Simulation summary

Compound, Symmetry, Method, Mean atomic volume [Å³/atom], measured
CoO2, Pbcn, r2SCAN meta-GGA, 8.4, CoO2 (Cm): volume 10.12 Å³/atom (diffraction)
C2N3Br3, P2_1, r²SCAN+D4, 20.9, -